Calculated properties

Task: estimate the PBEsol result for PtPd7 (Cmmm) (+1.5% uniaxial strain along [001]).
Answer: atomic volume 14.6 Å^3/atom

Task: estimate the EAM (force field) result for TiNi4Cu (F-43m) (at 10 GPa).
Answer: atomic volume 11.6 Å^3/atom

Task: estimate the SevenNet-0 (machine-learned potential) result for MgSnCl6 (R-3).
Answer: atomic volume 25.3 Å^3/atom

Task: estimate the PBEsol result for RuCo2Ni (Cm).
Answer: atomic volume 11.1 Å^3/atom

Task: estimate the BEEF-vdW result for ordered Si1.5Sn0.5C (P3m1).
Answer: atomic volume 15.6 Å^3/atom

Task: estimate the SevenNet-0 (machine-learned potential) result for InBPSb (P3m1).
Answer: atomic volume 22.0 Å^3/atom

Q: What does HSE06+D3 give for CTe2 (Pbcn) (at 1.5 gigapascals)?
A: The atomic volume is 30.7 Å^3/atom.

Task: estimate the PET-OMat-S (machine-learned potential) result for Ru2Co3Ni (Pm) (at 4.5 gigapascals).
Answer: atomic volume 11.6 Å^3/atom

Task: estimate the PBEsol result for CaInCl3 (R3m).
Answer: atomic volume 30.7 Å^3/atom

Task: estimate the LDA result for Co2NiGa (P4/mmm).
Answer: atomic volume 10.7 Å^3/atom

Task: estimate the HSE06 result for Rb2LiAsF6 (Fm-3m) (-1.2% axial strain in the [001] direction).
Answer: atomic volume 15.0 Å^3/atom

Task: estimate the PET-OMat-S (machine-learned potential) result for ZrCo6Ge6 (P6/mmm).
Answer: atomic volume 13.3 Å^3/atom
Experiment gives it a volume of 13.32 Å³/atom (diffraction).

Task: estimate the GFN1-xTB (tight binding) result for CoNiSi4 (Pmmn) (remark: doubtful: it relaxed to a cell whose proportions differ from the given one's by over 8%).
Answer: atomic volume 14.5 Å^3/atom

Task: estimate the rev-vdW-DF2 result for W2MoS2Se2Te2 (P3m1) (+3% biaxial strain in the (0001) plane).
Answer: atomic volume 22.8 Å^3/atom

Q: What does LDA give for Sn3As4 (P-43m) (at 2 gigapascals)?
A: The atomic volume is 25.1 Å^3/atom.

Q: What does r2SCAN give for PdNi2AuIn2 (Cmmm)?
A: The atomic volume is 17.7 Å^3/atom.

Q: What does SevenNet-l3i5 (machine-learned potential) give for BiSbSTe2 (Imm2)?
A: The atomic volume is 30.1 Å^3/atom.

Q: What does rSCAN give for IrNi3SiGe (P-6m2)?
A: The atomic volume is 12.2 Å^3/atom.

Q: What does SG4 give for MgPb3Sn2S6 (P3m1) (-1.5% biaxial strain in the (0001) plane)?
A: The atomic volume is 23.1 Å^3/atom.

Task: estimate the LDA result for ScMnPd6 (P4/mmm).
Answer: atomic volume 14.3 Å^3/atom

Q: What does MACE-MPA-0 (machine-learned potential) give for RuNi2Cu3 (Pm) (+2% biaxial strain in the (010) plane)?
A: The atomic volume is 12.3 Å^3/atom.

Task: estimate the r2SCAN result for Ir3B2 (Imma) (-1% axial strain in the [001] direction).
Answer: atomic volume 11.7 Å^3/atom

Task: estimate the r2SCAN result for Rh4NiPdZn6 (I4/mmm).
Answer: atomic volume 13.2 Å^3/atom

Q: What does PET-OMat-S (machine-learned potential) give for Fe5PtPdNi3 (P4mm)?
A: The atomic volume is 12.2 Å^3/atom.

Q: What does PBEsol give for HfZr3Co4Fe4In4 (P-43m)?
A: The atomic volume is 14.6 Å^3/atom.

Task: estimate the r²SCAN+D3(BJ) result for alpha-As (at 1 gigapascals).
Answer: atomic volume 21.0 Å^3/atom
Experiment gives As (R-3m) at ambient pressure a volume of 21.30 Å³/atom (4 K, diffraction).

Q: What does r2SCAN give for Pb2CdSn2S5 (R-3m)?
A: The atomic volume is 24.5 Å^3/atom.

Q: What does LDA give for NpCuSe2 (P21/c)?
A: The atomic volume is 19.5 Å^3/atom.
Experimentally, it has a volume of 21.90 Å³/atom (100 K, diffraction).

Task: estimate the PET-OMAD-S (machine-learned potential) result for RbKHgSb (P63mc).
Answer: atomic volume 36.4 Å^3/atom

Q: What does MACE-MPA-0 (machine-learned potential) give for Ta4Co3 (P6/mmm)?
A: The atomic volume is 14.7 Å^3/atom.

Q: What does r2SCAN give for cubic perovskite BaMoO3 (Pm-3m)?
A: The atomic volume is 13.2 Å^3/atom.

Q: What does PET-OMat-S (machine-learned potential) give for ordered Y3Au2Al0.5Ga0.5 (Cmmm)?
A: The atomic volume is 23.3 Å^3/atom.